DFT results

| Formula | Space group | System | Functional | Remark | Result | experiment |
|---|---|---|---|---|---|---|
| Ru2FePb | Fm-3m | (110) surface, 8.8 Å film | r2SCAN | - | net moment 1.18 μB/atom | - |
| tetragonal NaPd₃ intermetallic | I4/mmm | Pt-for-Pd substitution (PtPd) (site 1 of 2), substitution level 1/24 | PBEsol | - | lattice constant a 3.931 Å; lattice constant c 7.938 Å; mean distance from the doped site to its 12 nearest neighbours 2.784 Å; change in volume per atom 0.024 % | - |
| Sc3InN4 | I4/mmm | - | PBEsol | - | lattice constant a 4.511 Å; lattice constant c 9.057 Å | - |
| Bi₂Sb₂SeTe₅ | - | isolated sheet | LDA | - | ionization energy 5.37 eV | - |
| monoclinic SnSi₅N₈ | Pm | - | GFN1-xTB (tight binding) | - | shear modulus (Hill average) 73.44 GPa; Young's modulus (Hill average) 188.9 GPa; Poisson's ratio (Hill average) 0.286; Vickers hardness (empirical estimate) 11.09 GPa | - |
| marcasite-type OsP2 | Pnnm | (010) surface, 8.8 Å film | r2SCAN | - | mean distance to the nearest neighbour 2.245 Å; distance between the film's outermost nuclei 7.499 Å; shortest distance between two atoms 2.212 Å | - |
| hexagonal WMoS₄ (tungsten molybdenum sulfide) | P6̄m2 | Nb-for-W substitution (NbW), substitution level 1/4 | PET-MAD-S 1.6+D3(BJ) (machine-learned potential) | - | substitution energy -0.96 eV | - |
| α-MoGe₂ | - | - | PBEsol | - | lattice constant a 6.323 Å; lattice constant b 3.435 Å; lattice constant c 8.550 Å; density 8.630 g/cm³; mean distance to the nearest neighbour 2.577 Å; shortest distance between two atoms 2.533 Å | a = 6.343, b = 3.451, c = 8.582 Å (diffraction, on the paper's own axes); MoGe2 (β, MoSi2 type, I4/mmm): density 8.91 g/cm³ (calculated from X-ray cell) |
| rutile HfO₂(001) slab | - | 9.6 Å thin film | LDA | doubtful: it includes the strain energy of another functional's geometry | surface energy 2.21 J/m2 | - |
| hexagonal HfTe₂ (hafnium telluride) | P6₃mc | isolated sheet, 2 monolayers | LDA | - | density of states within about 0.2 eV of the Fermi level 0.295 states/eV per atom | - |
| orthorhombic BaSi₆N₈ | Imm2 | C-for-N substitution (CN) (site 3 of 3), substitution level 1/16 | PBE | - | net spin moment of the cell 1 μB; largest spin moment on one atom 0.213 μB | - |
| trigonal HfSeTe | P3m1 | isolated sheet, 2 monolayers | PBE | doubtful | work function 4.88 eV | - |
| InGaN2 | P3m1 | (11-20) surface, 6.7 Å film | PBE+D4 | doubtful: it includes the strain energy of another functional's geometry | surface energy 1.61 J/m2 | - |
| tetragonal Ba₂CaMoO₆ (barium calcium molybdenum oxide) | I4/m | neutral Mo vacancy (VMo), supercell size: 40 atoms | PBE | - | net spin moment of the cell 6 μB; largest spin moment on one atom 0.888 μB | - |
| monoclinic Cu₂Ga₂S₃Se | C2 | neutral Cu vacancy (VCu), supercell size: 32 atoms | PBEsol | - | mean outward shift of the defect site's first shell of neighbours -0.097 Å; largest shift of a host atom 0.172 Å | - |
| cubic Cd₄TeSe₃ | P4̄3m | - | PET-MAD-S 1.6 (machine-learned potential) | - | highest zone-centre vibration of the computed cell 169.7 cm⁻¹; energy of mixing from CdSe and CdTe in the F-43m structure 10.96 meV/atom | - |